* CsHS3 [P21]: r²SCAN calculated bandgap energy 1.97 eV
* AsF5Na2 [I4mm]: QSGW calculated bandgap energy 9.72 eV
* HfSc9Zr2 [Immm]: HSE calculated bandgap energy 0.00 eV
* AlGaN2 [R3m], -1.6% biaxial strain parallel to (0001): SCAN calculated bandgap energy 3.07 eV
* La2O6SrTi [C2/m]: HSE calculated bandgap energy 4.67 eV
* antiperovskite Mg3NSb, P = 10 GPa: HSE calculated bandgap energy 1.55 eV; vs experiment: Mg3NSb (Pm-3m): smallest direct gap 1.3 eV (film, 295 K, optical absorption onset)
* Be2C3 [Pnnm], +3.6% axial strain along [010] at fixed cross-section: AK13 calculated bandgap energy 1.64 eV
* FeNi4 [Immm], +3% biaxial strain parallel to (100): WC calculated bandgap energy 0.00 eV